Calculated properties

| crystal | space group | experimental value | functional | atomic volume [Å³ per atom] |
|---|---|---|---|---|
| skutterudite CoAs3 | Im-3 | volume 17.26 Å³/atom (diffraction) | PBEsol, at 300 K with vibrations, on the crystal relaxed again in that | 17 |
| cadmium antimonide | Pbca | volume 28.46 Å³/atom (diffraction) | DFT-r2SCAN | 29 |
| La2O2(SO4) | C2/c | - | vdW-DF-cx | 14 |
| lithium zinc phosphide | F-43m | volume 16.08 Å³/atom (diffraction) | B3LYP | 16 |
| sulvanite copper niobium selenide | - | - | DFT-PBE | 23 |
| LaAgSb2 | P4/nmm | - | vdW-DF-cx | 26 |
| rutile-type osmium dioxide | - | volume 10.75 Å³/atom (diffraction) | BLYP | 11 |
| rhombohedral BiFeO3 | R3c | volume 12.47 Å³/atom (295 K, diffraction) | r2SCANh | 12 |
| blue gold (AuIn2) | - | volume 22.91 Å³/atom (diffraction) | HSE06+D3 | 22 |
| tetragonal Ru2Ge3 | - | volume 14.76 Å³/atom (diffraction) | DFT-PBE | 16 |
| Cr5B3 | I4/mcm | volume 9.18 Å³/atom (diffraction) | SCAN | 9 |
| rock-salt cerium nitride | - | volume 15.73 Å³/atom (diffraction) | DFT-PBE | 16 |
| ThCr2Si2-type BaPd2As2 | I4/mmm | - | DFT-HSE06 | 21 |
| zinc-blende beryllium sulfide | - | - | LAK | 15 |
| FeB-type zirconium monosilicide | - | volume 17.41 Å³/atom (diffraction) | rVV10 | 18 |
| MgS | F-43m | MgS (Fm-3m): volume 17.61 Å³/atom (diffraction) | vdW-DF2 | 24 |